Computed values

Calculations on neutral interstitial Bi in GeBiSb3Te7 (space group P3m1) (36-site supercell) with rev-vdW-DF2 yield a largest shift of a host atom of 0.460 Å. Calculations on a W-for-Nb substitution in TaNbO5 (space group P2/m) (1 out of 4) with PBEsol (remark: doubtful) yield a computed widest gap near the Fermi level of 1.725 eV. Calculations on TiTaRe2 (110) (space group Fm-3m) (film thickness 4.5 Å) with PBE yield a work function of 4.6 eV. Calculations on CdS (space group I-4m2) ((001) biaxial strain, ε_∥ = +2%) with PBE yield a lattice constant a of 4.275 Å and a lattice constant c of 5.756 Å. With LAK, we obtain for a (100) thin film of Al2O3 (roughly 12 angstroms thick) a computed band gap of 5.3 eV. Calculations on an In-for-Zr substitution in Ba2ZrSnO6 (space group P4/mmm) (1 out of 4) with r2SCAN (remark: doubtful: the moment doesn't fit the electron count, so bands are partly filled on this k-mesh) yield a net spin moment of the cell of 0.777 μB and a largest spin moment on one atom of 0.052 μB. With LDA, we obtain for rock-salt CsBr (001) (space group Fm-3m) (film thickness 7.2 Å) an electron affinity of 0.9 eV. Calculations on fluorite CdF2 (111) (space group Fm-3m) (film thickness 6.2 Å) with r2SCAN yield an ionization energy of 8.6 eV. Measurements on CdF2 (Fm-3m) find an ionisation energy of 11.7 eV (photoemission threshold, Ar-sputtered and annealed surface, UPS). With PBE+D3, we obtain for Li2CdSiO4 (space group C222_1) a volume of 12 Å³/atom. As measured, Li2CdSiO4 (Pnma) has a volume of 11.11 Å³/atom (diffraction). Calculations on neutral interstitial Na in ferroelectric NaNO2 (32-site supercell) with SCAN yield a net spin moment of the cell of 1 μB and a largest spin moment on one atom of 0.227 μB. Calculations on Ga2AlP2Sb (space group P3m1) with PBEsol (remark: doubtful) yield a shear modulus (Hill average) of 35.47 GPa, a Young's modulus (Hill average) of 91.20 GPa, an elastic constant C11 of 120.6 GPa, an elastic constant C12 of 55.44 GPa, an elastic constant C13 of 35.50 GPa and an elastic constant C33 of 144.0 GPa. With PBEsol, we obtain for RuCu (space group R-3m) a formation energy of 0.3 eV/atom. With PBE+rVV10L, we obtain for a (10-10) thin film of NbN (thickness ≈ 10 Å, Ta substituted for the outermost Nb) a work function of 4.2 eV. Calculations on a sheet of Zn2PI (space group R3m) (1 layer) with SevenNet-l3i5+D3(BJ) (machine-learned potential) yield a formation energy of -0.3 eV/atom. Calculations on Zn2SnO4 (010) (space group Pbam) (film thickness 14.6 Å) with r2SCAN yield an electron affinity of 4.4 eV. When Zn2SnO4 (Fd-3m) is measured, the electron affinity is 4.33 eV. Calculations on SrHfSi3O9 (space group P-6c2) with r2SCAN yield a mean electron effective mass of 0.52 m_e.